Simulation summary

Calculations on orthorhombic MnFeGa [Pnma, #62] with r2SCAN meta-GGA yield a volume of 13.2 Å³ per atom.
With r²SCAN+rVV10, we obtain for monoclinic Pd₂PtBi₄ [C2/m, #12] a volume of 24.2 Å³ per atom.
With r²SCAN+rVV10, we obtain for rhombohedral SrYbPBr [R3m, #160] a volume of 27.8 Å³ per atom.
With r2SCAN meta-GGA, we obtain for tetragonal Sr₂CaTi₃O₉ [P4/mmm, #123] a volume of 11.8 Å³ per atom.
With r²SCAN+U+rVV10, we obtain for trigonal NaYMnBr₆ [P-31c, #163] a volume of 29.9 Å³ per atom.
Calculations on hexagonal Zr₃Nb₂Ga₃ [P6₃/mcm, #193] with r2SCAN meta-GGA yield a volume of 18.9 Å³ per atom.
Calculations on Sc4NiPd2Zn [R-3m] with r2SCAN meta-GGA yield a volume of 17.5 Å³ per atom.
Calculations on Y2RuPtAl4 [Amm2] with r2SCAN meta-GGA yield a volume of 19.1 Å³ per atom.
Calculations on Zr4Ga2S [C2/m] with r2SCAN meta-GGA yield a volume of 19.5 Å³ per atom.
With r²SCAN+U, we obtain for monoclinic Ag₃CuPd₃O₈ [C2/m, #12] a volume of 13.7 Å³ per atom.
With r²SCAN+U+rVV10, we obtain for tetragonal LiFeI₄ [P-42c, #112] a volume of 37.9 Å³ per atom.
With r2SCAN meta-GGA, we obtain for orthorhombic Fe₆AlGe [Cmmm, #65] a volume of 12.2 Å³ per atom.
With r2SCAN meta-GGA, we obtain for tetragonal Sr₂CuAu₃Al₄ [P-4m2, #115] a volume of 20.8 Å³ per atom.
Calculations on monoclinic C₁₉H₁₃BrO₂ [P2₁, #4] with r²SCAN+rVV10 yield a volume of 10.1 Å³ per atom.
Calculations on C10H8Cl3N3OS [P-1] with r²SCAN+rVV10 yield a volume of 11.4 Å³ per atom.
Calculations on monoclinic Ba₃CuNb₂O₉ (barium copper niobate) [C2/m, #12] with r2SCAN meta-GGA yield a volume of 13.7 Å³ per atom.
In the lab, Co2P2O7 (P21/c) shows a volume of 10.99 Å³/atom (173 K, diffraction). With r²SCAN+U, we obtain for Co2P2O7 [C2/c] a volume of 11.3 Å³ per atom.
Calculations on orthorhombic SnVF₅ [Immm, #71] with r²SCAN+U yield a volume of 16.2 Å³ per atom.
Calculations on monoclinic LaPd₂Bi₂ [P2₁/m, #11] with r²SCAN+rVV10 yield a volume of 24.5 Å³ per atom.
With r2SCAN meta-GGA, we obtain for hexagonal KSc(SeO₃)₂ [P6₃mc, #186] a volume of 15.9 Å³ per atom.
With r²SCAN+U, we obtain for NaUO2Cl2 [Amm2] a volume of 23.8 Å³ per atom.
Calculations on V4GaAl3 [C2/m] with r2SCAN meta-GGA yield a volume of 14.4 Å³ per atom.
Calculations on tetragonal MnCoSn₄ [I4/m, #87] with r2SCAN meta-GGA yield a volume of 20.2 Å³ per atom.
With r²SCAN+U, we obtain for rhombohedral Li₂BiPuO₆ [R-3, #148] a volume of 12.9 Å³ per atom.
With r²SCAN+U+rVV10, we obtain for KAgCrBr6 [P312] a volume of 30.9 Å³ per atom.
Calculations on monoclinic Co₂Ni [C2/m, #12] with r2SCAN meta-GGA yield a volume of 10.7 Å³ per atom.
Calculations on monoclinic Pd₂Pt₂Au₃ [C2/m, #12] with r2SCAN meta-GGA yield a volume of 16.1 Å³ per atom.
With r²SCAN+rVV10, we obtain for monoclinic KTiPSe₅ [C2/m, #12] a volume of 27.5 Å³ per atom.
Calculations on cubic Fe₁₂NiGe₃ [Pm-3m, #221] with r2SCAN meta-GGA yield a volume of 12.0 Å³ per atom.
Calculations on Li2CePaTe4 [P2/m] with r²SCAN+rVV10 yield a volume of 29.9 Å³ per atom.
Calculations on monoclinic RhIrB [P2₁/m, #11] with r2SCAN meta-GGA yield a volume of 11.8 Å³ per atom.
Calculations on triclinic RbAlSi₃O₈ [P-1, #2] with r2SCAN meta-GGA yield a volume of 14.4 Å³ per atom.